First-principles data

Ag3Ge (P63/mmc) by PET-OMat-S (machine-learned potential) → elastic stiffness coefficient c44 4.72 GPa, ν_VRH 0.447, longitudinal sound speed in the polycrystalline material 3.093 km/s, transverse sound velocity vt of the polycrystalline aggregate 0.958 km/s, Debye temperature from elastic constants 124.0 K
FrLiHgS2 (I-4m2), at the lattice parameters of FrLiHgSe2 by DFT (r2SCAN) → mh* (harmonic average over directions) 0.859 m₀, median ħω of optical transitions 5.671 eV
KAgCl3 (R-3c), relaxed from R3c by rSCAN → mean density of states in a window of roughly ±0.2 eV centred on EF 0.269 states/eV per atom, relative total energy (R-3c phase taken as zero) 0.00 meV per atom
Cs2MgMnAg2S4 (C222) by PBEsol+DMFT → largest screened d-shell local moment in the paramagnetic phase 4.763 Bohr magnetons, largest instantaneous d-electron local moment 4.788 Bohr magnetons
Sr2CoN2O8 (C2/m) by hybrid DFT (HSE06) → mean atomic volume 13.1 Å^3/atom
WMn2Zn (P4/mmm) by r2SCAN-L (remark: doubtful) → heat of formation 0.06 eV atom⁻¹
Li2InGaSe2Te2 (Aem2) by DFT (r2SCAN) → mean atomic volume 28.3 Å^3/atom
Ni3Sn (I4/mmm) by PBEsol+DMFT → calculated energy gap 0.00 eV; vs measured: Ni3Sn (P63/mmc): band gap = 0 eV (metallic, no gap)
Cu2SiS2Te (Imm2), on the lattice of Cu2GeS2Te by PET-OMAD-S (machine-learned potential) → bulk elastic modulus 63 GPa
CaNi2Al (P4/mmm) by r2SCAN+rVV10 → mean atomic volume 15.0 Å^3/atom
Y2Pt (Pnma) by DFT (PBEsol) → mean atomic volume 24.2 Å^3/atom
Pb3In2O6 (I4/mmm) by hybrid DFT (HSE06) → calculated energy gap 2.23 eV